At the r²SCAN level, PtCu5Ti4 (P3m1) shows a calculated band gap Eg of 0.0 eV. At the SCAN level, PbCd₂ZnSe₄ (No. 1) shows a calculated band gap Eg of 1.2 eV. According to PBEsol, inverse Heusler Fe₂CoSi (No. 216) (biaxially strained by +2% in the (001) plane) has a calculated band gap Eg of 0.0 eV. According to HSE06, Ga₅Al₃P₈ (No. 38) ([001] axis strained uniaxially by -3%) has a calculated band gap Eg of 2.0 eV. At the HSE06 level, CuCNS (No. 186) (strained +1.12% in shear between [0001] and [112̄0]) shows a calculated band gap Eg of 3.5 eV. In experiments on unstrained CuCNS (P63mc), the band gap is 3.6 eV. According to HSE06, TaPd (No. 129) ([100] axis strained uniaxially by +1%) has a calculated band gap Eg of 0.0 eV. At the rMS-RPBEl level, Mn₃O (No. 182) (at the lattice parameters of Mn₃N) shows a calculated band gap Eg of 0.0 eV. According to vdW-DF-cx, HfVSb (No. 139) (biaxially strained by +1% in the (110) plane) has a calculated band gap Eg of 0.0 eV. At the DD-RSH-CAM level, Cs2PdH6 (Fm-3m) (on the lattice of Rb2PdH6) shows a calculated band gap Eg of 5.7 eV. At the r²SCAN level, NiAs-type CrS (P63/mmc) (on the lattice of NbS) shows a calculated band gap Eg of 0.0 eV. According to DD-RSH-CAM, BiSF (No. 186) (at the lattice parameters of BiSeF) has a calculated band gap Eg of 2.6 eV. At the GW (G0W0@HSE06) level, MgCdZnSe₃ (No. 186) shows a calculated band gap Eg of 2.6 eV.